PBEsol predicts that cubic diamond (C) has a mean atomic volume of 5.6 Å³ per atom. Experiment gives C (Fd-3m) a volume of 5.67 Å³/atom (323 K, diffraction).

r2SCAN predicts that Al1 C1 Si1 Ta1 in R3m, no. 160 has a mean atomic volume of 13.1 Å³ per atom.